DFT results

Formula & Symmetry & System & Functional & Result & experiment \\
\hline
Mg5Ta3N8 (01-12) surface & R-3m & - & r2SCAN & specific surface energy 1.3 J m⁻² & - \\
ZnAlAsSe & R3m & - & r2SCAN+rVV10 & equilibrium morphology flatness 1; area-averaged γ of the equilibrium crystal shape (ECS) 0.78 J m⁻²; sphericity of the equilibrium crystal shape 0.90 & - \\
chalcopyrite MgSiAs2 & I-42d & As on Si's site & the study of a defect in HSE06 (with r2SCAN's lattice and size correction) & donor level below the CBM (HSE06) 0.49 eV; HSE06 acceptor ionisation energy of the defect, measured from the top of the valence band 1.74 eV; ionisation energy of the defect's deepest level with respect to the nearer band edge (HSE06) 0.49 eV & - \\
Zn5Al2S8 & I-4m2 & - & r2SCAN & STH level depth 0.57 eV; self-trapping energy EST of a hole 0.15 eV & - \\
ordered CdSe0.5S0.5 & P-4m2 & - & PBEsol & area-averaged γ of the equilibrium crystal shape (ECS) 0.378 J m⁻²; percentage area of the main crystallographic form in the equilibrium habit 67 %; equilibrium morphology flatness 1.01; elongation of the equilibrium crystal shape 1; sphericity of the equilibrium crystal shape 0.91; formation energy ΔEf for a 5 nm crystallite -0.516 eV per atom & - \\
ordered Hg0.2Cd0.8S & R3m & interstitial H atom & the study of a defect in DD-RSH-CAM (with r2SCAN+rVV10's lattice and size correction) & E_f(H_i⁺) at the VBM (DD-RSH-CAM, relative to H2 gas) -0.33 eV & - \\
MoAl12 & Im-3 & - & the RPA on the rivals' mixture (on r2SCAN's orbitals) & RPA energy with respect to decomposition products -16 meV/atom & - \\
Cs2Li2ZrS4 & C222 & - & r2SCAN+rVV10 & calculated density 3.26 g/cm^3; formation energy with respect to competing phases 53 meV/atom; crystal binding energy relative to isolated atoms 4.21 eV per atom & - \\
hexagonal GaN (10-10) surface & - & against: CdTe & HSE06, as a correction to r2SCAN+rVV10 & HSE06 ionization potential 6.39 eV; electron affinity χ calculated with HSE06 3.17 eV & electron affinity 4.06 eV ((10-10) face, scanning tunnelling spectroscopy in vacuum); GaN (P63mc): ionisation energy 7.5 eV (p-type; sum of electron affinity and band gap) \\
Pt7Cd & Fm-3m & (331) surface & r2SCAN & specific surface energy 1.8 J m⁻² & - \\
Hf6In2N & P-3m1 & (02-21) surface & r2SCAN & work function Φ 3.9 eV & - \\
HeSr3Al2O6 & I4/mmm & - & r2SCAN+U ΔSCF, scaled to measurement & est. first 4f-to-5d transition energy of Ce(III) in absorption 2.89 eV & - \\